DFT results

At the HSE06 level, Np<sub>2</sub>Rh<sub>2</sub>Al (P4/mbm) shows a magnetization M of 1.52 μ_B/atom.
At the r2SCAN level, rhombohedral chromium(III) selenide (-3% equibiaxial strain in (0001)) shows a magnetization M of 1.20 μ_B/atom.
According to PBEsol, La4VP2Se (P2/m) (remark: not the ground state) has a magnetization M of 0.46 μ_B/atom.
In the lab, FeCo2Ga (Fm-3m) at ambient pressure shows a saturation moment per atom of 1.292 μB. At the BEEF-vdW level, FeCo<sub>2</sub>Ga (Fm-3m) (at 3 GPa) shows a magnetization M of 1.25 μ_B/atom.
According to r²SCAN+D3(BJ), ZrTaVMoS<sub>8</sub> (Pmm2) (remark: doubtful) has a magnetization M of 0.09 μ_B/atom.
According to LDA+SOC, MnCo<sub>2</sub>Al<sub>4</sub> (R-3m) has a magnetization M of 0.42 μ_B/atom.
At the r2SCAN level, MnIrCoSn (F-43m) shows a magnetization M of 1.28 μ_B/atom.
At the OFR2 level, Mn<sub>5</sub>Fe<sub>2</sub>Co<sub>3</sub> (P4/mmm) shows a magnetization M of 1.81 μ_B/atom.
At the PBEsol+SOC level, CsReCl6 (R-3m) (at 3 GPa) shows a magnetization M of 0.23 μ_B/atom.
At the LDA level, Ag2CuSiO4 (I-4) shows a magnetization M of 0.11 μ_B/atom.
At the r2SCAN level, Cr<sub>8</sub>InGa (P4/m) ([110], [001] shear strain component = +3%) shows a magnetization M of 0.00 μ_B/atom.
According to BEEF-vdW, V3Te4 (C2/m) (+4.5% shear strain between [100] and [010]) has a magnetization M of 0.30 μ_B/atom.